Simulation summary

At the r²SCAN level, MgCo6Si6 in P6/mmm shows a volume per atom of 12 A^3/atom. At the PET-OMAD-S (machine-learned potential) level, PdCuAl2 in P-3m1 shows a volume per atom of 16 A^3/atom. According to MACE-MPA-0 (machine-learned potential), B2 TiRu has a volume per atom of 15 A^3/atom. Experimentally, it has a volume of 14.47 Å³/atom (diffraction). According to GGA-PBE, TlSe in F-43m has a volume per atom of 38 A^3/atom. Experimentally, TlSe (I4/mcm) has a volume of 28.02 Å³/atom (diffraction). According to CHGNet 0.3.0 (machine-learned potential), LaRu2P2 in I4/mmm ((110) in-plane biaxial strain of -1.2%) has a volume per atom of 18 A^3/atom. At the GGA-PBEsol level, B2 TiAu shows a volume per atom of 17 A^3/atom. Experiment gives it a volume of 17.23 Å³/atom (diffraction). According to GGA-PBE, rubidium tellurite (Rb2TeO3) in C2/m has a volume per atom of 26 A^3/atom. Measurements on it find a volume of 22.73 Å³/atom (diffraction). At the GGA-PBE level, Li6F5Br in P2/m shows a volume per atom of 11 A^3/atom. At the PET-OMat-S (machine-learned potential) level, Hg2ZnS2Se in Imm2 shows a volume per atom of 26 A^3/atom. According to r²SCAN, Cu in Fm-3m has a volume per atom of 12 A^3/atom. Measurements on Cu (Fm-3m) find a volume of 11.58 Å³/atom (diffraction). According to GGA-PBEsol, lithium metagermanate (Li2GeO3) in Cmc2_1 has a volume per atom of 11 A^3/atom. In the lab, it shows a volume of 10.66 Å³/atom (diffraction). According to GGA-PBEsol, hexagonal close-packed yttrium has a volume per atom of 31 A^3/atom. Experimentally, it has a volume of 33.79 Å³/atom (diffraction). According to PET-OMAD-S (machine-learned potential), RuCu2Al6 in I4/mmm (+3% biaxial strain in the (001) plane) has a volume per atom of 16 A^3/atom. At the GGA-PBE level, PdCuAuGe in F-43m (P = 5 GPa) shows a volume per atom of 15 A^3/atom. According to PBE+U, HgFeF4 in I4/mcm has a volume per atom of 14 A^3/atom. At the rVV10 level, CdSnO2 in P4/nmm (P = 2 GPa) shows a volume per atom of 16 A^3/atom.